First-principles data

BiInO3 in Pnma by r²SCAN+rVV10 -> net magnetic moment μ 0.00 Bohr magnetons per atom
KAu$_{3}$S$_{2}$ in P$\bar{3}$m1 by HSEsol -> net magnetic moment μ 0.00 Bohr magnetons per atom
K$_{2}$Na$_{2}$WO$_{5}$ in C2/m by r²SCAN+rVV10 -> net magnetic moment μ 0.00 Bohr magnetons per atom
SrLaN2 in C2/m by r2SCAN -> net magnetic moment μ 0.00 Bohr magnetons per atom
Th$_{3}$Pd$_{3}$Sb$_{4}$ in I$\bar{4}$3d by PBE -> net magnetic moment μ 0.00 Bohr magnetons per atom
KYTa2O7 in I-4m2 by HSE06 -> net magnetic moment μ 0.00 Bohr magnetons per atom
CaNi$_{2}$Al$_{3}$ in P6/mmm by PBE -> net magnetic moment μ 0.00 Bohr magnetons per atom
U$_{4}$O$_{11}$ in Cmmm by r²SCAN+U -> net magnetic moment μ 0.00 Bohr magnetons per atom
Cr$_{2}$OsO$_{6}$ in P4$_{2}$/mnm by r²SCAN+rVV10 -> net magnetic moment μ 0.00 Bohr magnetons per atom
Ta$_{3}$Co$_{8}$Si$_{3}$ in Fm$\bar{3}$m by r2SCAN -> net magnetic moment μ 0.00 Bohr magnetons per atom
Cs$_{2}$LiVS$_{4}$ in Fddd by r²SCAN+rVV10 -> net magnetic moment μ 0.00 Bohr magnetons per atom
TiFe$_{4}$P$_{2}$ in P4$_{2}$/mnm by r2SCAN -> net magnetic moment μ 1.30 Bohr magnetons per atom
KSbP$_{2}$Se$_{6}$ in P2$_{1}$ by r²SCAN+rVV10 -> net magnetic moment μ 0.00 Bohr magnetons per atom
U$_{3}$Cu$_{4}$Ge$_{4}$ in Immm by r2SCAN -> net magnetic moment μ 0.00 Bohr magnetons per atom; vs lab value: net moment 0.464 μB/atom (along a, on a single crystal)
Fe$_{2}$VF$_{6}$ in P4$_{2}$/mnm by r²SCAN+rVV10 -> net magnetic moment μ 0.00 Bohr magnetons per atom
lithium cyanate (LiOCN) in R3m by PBE -> net magnetic moment μ 0.00 Bohr magnetons per atom